DFT results

Task: estimate the the study of a defect (r2SCAN, against HSE06's band edges) result for interstitial C in Be2Si2AsP3 [C2].
Answer: ΔE_f of the defect at midgap under optimal growth conditions for its formation 4.23 eV and interstitial formation energy at mid-gap (elemental reference) 4.10 eV

Task: estimate the DFT-PBEsol result for Hf3Tc2Pd [P4/mmm].
Answer: formation enthalpy -0.6 eV per atom

Q: What does DFT-r2SCAN give for a ZrTaSi(103) slab [Pnma, orthorhombic]?
A: The surface formation energy is 2.5 J m-2.

Task: estimate the r2SCAN+U result for the (10-1) surface of FeO [C2/c].
Answer: H2O adsorption energy (ΔE_ads) at a cationic metal or metalloid center -0.49 eV, CO adsorption energy (ΔE_ads) at a cationic metal or metalloid center -0.41 eV and relative energy of adsorption ΔE_ad(CO) − ΔE_ad(H2O) at a surface metal or metalloid ion 0.08 eV

Task: estimate the r2SCAN+rVV10 result for Hg2CdTeS2 [Cmc21].
Answer: Wulff shape flatness 1.08, fractional area of the dominant set of symmetry-equivalent faces on the Wulff polyhedron 26 %, Wulff-shape surface energy Σγ_hkl A_hkl/ΣA_hkl 0.35 J m-2 and formation energy E_f of 5 nm NPs -0.250 eV per atom

Q: What does r2SCAN+U give for Sc2Ti2O7 [Fd-3m, cubic]?
A: The theoretical density is 4.19 g cm⁻³ and the energy relative to the most stable decomposition products is 84 meV/atom.

Task: estimate the r2SCAN+U result for InMo7(P2O7)8 [P-1, triclinic].
Answer: B_0 58 GPa

Q: What does DFT-HSE06 give for MgTa2N4 [Cmcm, orthorhombic]?
A: The calculated min. direct gap is 1.91 eV, the calculated fundamental gap including spin–orbit effects is 1.32 eV, the theoretical density is 9.50 g cm⁻³ and the energy relative to the most stable decomposition products is 100 meV/atom.

Q: What does the study of a defect in DD-RSH-CAM (with r2SCAN's lattice and size correction) give for Ga on Si's site in keatite (SiO2) [P43212]?
A: The E_C − E_D (DD-RSH-CAM) is 8.40 eV, the DD-RSH-CAM acceptor transition level of the defect relative to the valence band maximum is 3.96 eV and the DD-RSH-CAM depth of the defect's deepest level from the nearer band edge is 3.96 eV.

Q: What does DFT-HSE06 give for YInSe2 [R-3m, rhombohedral]?
A: The calculated band gap is 1.2 eV.

Task: estimate the DFT-r2SCAN result for the (11-26) surface of Ca3Cu2Al7 [R-3m].
Answer: surface formation energy 1.1 J m-2

Task: estimate the DFT-r2SCAN result for MgZn2Se3 [Cc, monoclinic].
Answer: formation enthalpy -1.0 eV per atom

Q: What does DFT-r2SCAN give for InGaAl2O6 [C2/c, monoclinic]?
A: The theoretical density is 4.79 g cm⁻³, the energy relative to the most stable decomposition products is 105 meV/atom and the cohesive energy is 5.47 eV per atom.

Task: estimate the r2SCAN+rVV10 result for the (010) surface of Cs2PbO2 [P-1].
Answer: surface formation energy 0.3 J m-2

Q: What does r2SCAN+rVV10 give for LaBiO3 [C2/c, monoclinic]?
A: The calculated band gap is 3.4 eV.

Task: estimate the DFT-r2SCAN result for Pd4CuGa [C2/m, monoclinic].
Answer: B_0 173 GPa

Q: What does DFT-r2SCAN give for minium (red lead)?
A: The formation enthalpy is -1.2 eV per atom.
When it is measured, the formation enthalpy is -171.7 kcal/mol (red lead, 298 K).

Task: estimate the HSE06+D3 result for chalcopyrite copper gallium sulfide [I-42d, tetragonal].
Answer: calculated min. direct gap 2.34 eV, theoretical density 4.50 g cm⁻³ and energy relative to the most stable decomposition products -100 meV/atom
In experiments on it, the band gap is 2.49 eV and the density is 4.4 g/cm³ (gallite, calculated from crystal cell).

Q: What does DFT-r2SCAN give for CaAs2S2F4 [I4/mmm, tetragonal]?
A: The magnetic moment is 0.0 μ_B/atom.

Q: What does r2SCAN+rVV10 give for ScTiP [P4/nmm, tetragonal]?
A: The crystal elongation from the Wulff construction is 1, the Wulff shape flatness is 1.171, the fractional area of the dominant set of symmetry-equivalent faces on the Wulff polyhedron is 43 %, the Wulff-shape surface energy Σγ_hkl A_hkl/ΣA_hkl is 1.79 J m-2, the formation energy E_f of 5 nm NPs is -1.025 eV per atom and the sphericity of the Wulff shape is 0.92.

Q: What does r2SCAN+rVV10 give for Sc2Pd [Fd-3m, cubic]?
A: The theoretical density is 5.47 g cm⁻³, the energy relative to the most stable decomposition products is -51 meV/atom, the cohesive energy is 4.95 eV per atom and the N(E_F) is 0.72 per eV per atom.

Q: What does r2SCAN+D4 give for La2Te5 [Cmcm, orthorhombic]?
A: The crystal elongation from the Wulff construction is 1.03, the Wulff shape flatness is 3.54, the fractional area of the dominant set of symmetry-equivalent faces on the Wulff polyhedron is 62 %, the Wulff-shape surface energy Σγ_hkl A_hkl/ΣA_hkl is 0.29 J m-2, the formation energy E_f of 5 nm NPs is -1.318 eV per atom and the sphericity of the Wulff shape is 0.69.

Q: What does r2SCAN+U give for orthorhombic calcium titanate?
A: The B_0 is 190 GPa.
Experimentally, it has a bulk modulus of 177 GPa (perovskite, adiabatic).

Task: estimate the r2SCAN+U result for CuFe2V3O12 [P-1, triclinic].
Answer: B_0 78 GPa

Q: What does r2SCAN+rVV10 give for Sn5(BF4)F9 [P21/c, monoclinic]?
A: The theoretical density is 4.63 g cm⁻³, the energy relative to the most stable decomposition products is 0 meV/atom and the cohesive energy is 4.45 eV per atom.

Q: What does the study of a defect in DD-RSH-CAM (with r2SCAN's lattice and size correction) give for substitutional Cu on the Mg site (Cu_Mg) in olivine magnesium orthogermanate?
A: The E_C − E_D (DD-RSH-CAM) is 5.92 eV, the DD-RSH-CAM acceptor transition level of the defect relative to the valence band maximum is 6.68 eV and the DD-RSH-CAM depth of the defect's deepest level from the nearer band edge is 1.93 eV.

Task: estimate the DFT-HSE06 result for orthorhombic yttrium fluoride.
Answer: calculated min. direct gap 10.26 eV and calculated fundamental gap including spin–orbit effects 10.25 eV

Q: What does r2SCAN+rVV10 give for the (100) surface of La3AlO [Pm-3m]?
A: The surface formation energy is 1.1 J m-2.

Q: What does DFT-r2SCAN give for Rb5NdO4 [Pbca, orthorhombic] (remark: 4f levels left out)?
A: The calculated band gap is 2.1 eV.

Task: estimate the r2SCAN+rVV10 result for LiNbO3-type magnesium titanate.
Answer: B_0 181 GPa
Measurements on MgTiO3 (R-3) find a bulk modulus of 161 GPa (single crystal, high-pressure single-crystal X-ray diffraction).

Q: What does r2SCAN+rVV10 give for a neutral missing Bi atom (v_Bi) in BiCuTe2 [Pnma, orthorhombic] (Bi-rich growth conditions)?
A: The defect formation energy is 1.3 eV.

Q: What does DFT-r2SCAN give for RhBiSb [P21/c, monoclinic]?
A: The shear modulus μ is 55 GPa and the Young's modulus of elasticity is 139 GPa.